Calculated properties

When the Li-Mg compound LiMg (Fd-3m) is calculated with r2SCAN, the bulk modulus is 26 GPa.

We ran r2SCAN+rVV10 on rocksalt lanthanum nitride and found that its bulk modulus is 135 GPa. As measured, LaN (Fm-3m) has a bulk modulus of 135 GPa (rocksalt (B1), powder, 300 K, high-pressure XRD).

We ran r2SCAN on neodymium orthoantimonate (P21/c) and found that its bulk modulus is 157 GPa.

We ran r2SCAN on lithium hydrogen difluoride (R-3m) and found that its bulk modulus is 56 GPa.

When MgCd(CO3)2 (P-1) is calculated with r2SCAN, the bulk modulus is 108 GPa.

When the ytterbium scandium tantalum oxide Yb2ScTaO6 (P21/c) is calculated with r2SCAN, the bulk modulus is 178 GPa.

We ran r2SCAN+rVV10 on K3AgTe2 (Ibam) and found that its bulk modulus is 16 GPa.

When Ba2ZnTeO6 (Fm-3m) is calculated with r2SCAN, the bulk modulus is 133 GPa. When Ba2ZnTeO6 (12-layer polytype, R-3m) is measured, the bulk modulus is 108 GPa (powder, synchrotron X-ray diffraction in a diamond anvil cell with neon).